{"formula": "NaPbSc", "sg": "Pnma", "xc": "HSE06 hybrid DFT", "calculated band gap [eV]": 0.86}
{"formula": "Au3Cs3Sb2", "sg": "Cmme", "xc": "HSE06 hybrid DFT", "calculated band gap [eV]": 1.60}
{"formula": "FeH7La", "sg": "R3m", "case": "start: HSE06", "xc": "GW (G0W0@HSE06)", "calculated band gap [eV]": 3.33}
{"formula": "AcCl6NaRb2", "sg": "Fm-3m", "xc": "HSE06 hybrid DFT", "calculated band gap [eV]": 6.05}
{"formula": "BeF3Tl", "sg": "Pnma", "xc": "HSE06 hybrid DFT", "calculated band gap [eV]": 5.54}
{"formula": "K2Li4SbAs", "sg": "Pmm2", "xc": "HSE06 hybrid DFT", "calculated band gap [eV]": 1.30}
{"formula": "IrSbSi", "sg": "Pmn21", "xc": "HSE06 hybrid DFT", "calculated band gap [eV]": 0.00}
{"formula": "Cl6KNb", "sg": "P-6c2", "xc": "HSE06 hybrid DFT", "calculated band gap [eV]": 3.43}
{"formula": "F6InNi", "sg": "P312", "xc": "r2SCAN+U", "calculated band gap [eV]": 1.79}
{"formula": "3R-NbSe2", "xc": "DFT (PBE)", "calculated band gap [eV]": 0.00, "experiment": "NbSe2 (P63/mmc): band gap = 0 eV (a metal, no gap)"}
{"formula": "TlUO3", "sg": "Pm-3m", "xc": "HSE06 hybrid DFT", "calculated band gap [eV]": 3.56}
{"formula": "KS2Y", "sg": "R-3m", "xc": "HSE06 hybrid DFT", "calculated band gap [eV]": 3.29, "experiment": "KS2Y (R-3m): band gap = 4.01 eV (doped, band edge in photoluminescence excitation)"}